| crystal | space group | system | functional | remark | average volume per atom [Å^3/atom] | lab value |
|---|---|---|---|---|---|---|
| AuCu | P213 | - | SG4 | - | 14.6 | AuCu (P4/mmm): volume 14.39 Å³/atom (diffraction) |
| tetragonal CaRhNiSi2 | I-4m2 | +1.2% uniaxial strain along [110] | HSE06 | - | 15.8 | - |
| orthorhombic CsKRb2Br4F4 | Amm2 | - | LDA | - | 25.1 | - |
| B3P2Sb | P3m1 | - | revTPSS | - | 13.7 | - |
| trigonal Mo2N | P-31m | - | HSE06 | - | 11.9 | Mo2N (I41/amd): volume 11.76 Å³/atom (diffraction) |
| trigonal LuGa3Al2 | P-3m1 | - | PBEsol | - | 17.6 | - |
| hexagonal La2AuSi3 | P-6m2 | - | r2SCAN | - | 22.7 | - |
| monoclinic MgAg2SnSSe3 | Cm | - | HSE06 | - | 26.7 | - |
| hexagonal Ti2Se | P63/mmc | - | MS-PBEl | - | 17.5 | Ti2Se (Pnnm): volume 16.46 Å³/atom (diffraction) |
| rhombohedral LiZnN | R3m | - | r2SCAN | - | 11.8 | LiZnN (F-43m): volume 9.67 Å³/atom (diffraction) |
| monoclinic GaAl3As2Bi2 | Cm | - | PBEsol | - | 27.1 | - |
| tetragonal CaCuCN | P4/nmm | - | SCAN | - | 11.5 | - |
| rhombohedral Mg3NbSbO8 | R3m | - | OFR2 | - | 11.8 | - |
| rhombohedral LaIn4AgS8 | R3m | - | LC-ωPBE | - | 23.5 | - |
| Ba3SrIn4N4 | I4mm | - | SG4 | - | 22.3 | - |
| tetragonal Ba2BeN2 | I4/mmm | - | AM05 | - | 20.0 | - |
| orthorhombic ZrMo3N2 | Amm2 | - | PBEsol | - | 12.9 | - |
| rhombohedral Hg5SSe2Te2 | R3m | - | rVV10 | - | 32.8 | - |
| tetragonal Cr5S4 | I4/m | - | r2SCAN | not the ground state; doubtful | 17.7 | - |
| P2S3 | P21/c | - | r2SCAN+D3(BJ) | - | 22.6 | - |
| TaOsRh2 | P4/mmm | - | r2SCAN | - | 14.6 | - |
| K2Te5 | C2/m | - | r2SCAN | - | 38.0 | - |
| tetragonal SrMg2Si2 | I4/mmm | - | SevenNet-l3i5 (machine-learned potential) | - | 22.7 | - |
| tetragonal BaIn2O2 | I41/amd | - | MACE-MPA-0 (machine-learned potential) | - | 22.8 | - |